[r2SCAN+SOC] Heusler ZrCu2In: calculated band-gap energy = 0.00 eV
[HSE12] monoclinic hafnium dioxide (space group P2_1/c, no. 14), (110) surface, film thickness 7.2 Å: calculated smallest valence-to-conduction band gap at the same k-point = 5.839 eV; vs measured: bulk HfO2 (monoclinic, P21/c): smallest direct gap 5.61 eV (powder, 300 K, diffuse reflectance)
[MS-PBEl] HfNbSn2S8 (space group Pm, no. 6), nanosheet, 1L: work function φ = 5.60 eV
[r2SCAN meta-GGA] Hf4O, (010) film, about 14 Å thick, with Zr for the outermost Hf: work function φ = 3.27 eV
[HSE06 hybrid DFT] MgPdAuZn (space group F-43m, no. 216) (remark: doubtful: it includes the strain energy of another functional's geometry): formation energy from the elements = -0.61 eV per atom
[HSE06 hybrid DFT] ScAgTe2 (space group R3m), (11-20) surface, 8.4 Å film: γ_surf = 0.35 J/m²
[N12] YCu2BiO2Se2 (space group P4mm, no. 99), P_Se (site 1 of 2), 1/8 substitution (remark: doubtful): total spin moment m_s of the cell = 0.332 μB, largest on-site spin moment = 0.046 μB
[AM05] CuAlI4 (space group I-4), Si substituting for Al, 1 in 5: calculated ε(lowest unoccupied) − ε(highest occupied) = 0.220 eV
[DFT (PBEsol)] SrHf3As4 (space group P6_3/mmc, no. 194), V_As⁰ (next to 6 Hf), 48-atom supercell, elemental reference states: E_form = 2.82 eV
[r2SCAN+D3(BJ)] Hf2Zr2TaS10 (space group P-3m1), neutral Zr vacancy, 45-atom cell: mean outward relaxation of the nearest neighbours around the defect = -0.050 Å, displacement d_max of the most displaced host atom = 0.171 Å
[HSE06 hybrid DFT] NiGaAlO4 (space group Imma, no. 74), Cd_Ga, 1/4 substitution (remark: not the ground state): calculated largest E_g near the Fermi energy = 2.604 eV, calculated ε(lowest unoccupied) − ε(highest occupied) = 0.000 eV, total spin moment m_s of the cell = 7 μB, largest on-site spin moment = 1.685 μB
[MACE-MPA-0 (machine-learned potential)] Ba2CaYTe4 (space group P2/m, no. 10), Ca_Y⁰, 32-atom supercell, elemental reference states: E_form = -0.77 eV
[HSE06 hybrid DFT] α-molybdic oxide (space group Pnma, no. 62): calculated largest E_g near the Fermi energy = 3.076 eV, calculated ε(lowest unoccupied) − ε(highest occupied) = 3.076 eV; vs measured: band gap 2.9 eV (direct)
[HSE06 hybrid DFT] CdGePAs (space group Cc, no. 9), (010) surface, film thickness 12.4 Å: calculated band-gap energy = 1.41 eV
[HSE06+D3(BJ)] Y2OBr2 (space group C2/m, no. 12): calculated band-gap energy = 0.40 eV
[rev-vdW-DF2] AgCu4 (space group C2/m), (001) surface, 8.2 Å film: work function φ = 4.67 eV
[HSE06 hybrid DFT] TaNb7 (space group I4/mmm), neutral Nb vacancy (site 3 of 3), 32-atom cell: density of states within about 0.4 eV of the Fermi energy = 1.139 states/eV per atom
[MEAM (force field)] CrFe3Co8 (space group Cm, no. 8): Debye temperature Θ_D from the average sound velocity = 430.4 K
[HSE12s+SOC] Ni2CuSb (space group Fm-3m, no. 225), (110) surface, film thickness 10.4 Å (remark: doubtful: it includes the strain energy of another functional's geometry): γ_surf = 1.20 J/m²
[r2SCAN+SOC] TlSe-type InGaTe2 (space group I4/mcm), Ge substituting for Ga, 1 in 8 (remark: doubtful: it includes the strain energy of another functional's geometry): ΔE_sub = 1.21 eV
[r2SCAN+SOC] Ti4P3 (space group I-43d, no. 220), As_P, 1/12 substitution: density of states within about 0.4 eV of the Fermi energy = 0.670 states/eV per atom
[r2SCAN meta-GGA] Pt3Ni4 (space group R3m, no. 160), (11-20) surface, film thickness 6.6 Å: work function φ = 4.76 eV
[HSE06+D3(BJ)] 4Hb-tantalum(IV) selenide, Ru_Ta (site 2 of 2), 1/12 substitution: ΔE_sub = 0.64 eV
[v2-sregTM] Cs2TeCl4Br2 (space group I4/mmm), (100) surface, 11.3 Å film: electron affinity = 3.74 eV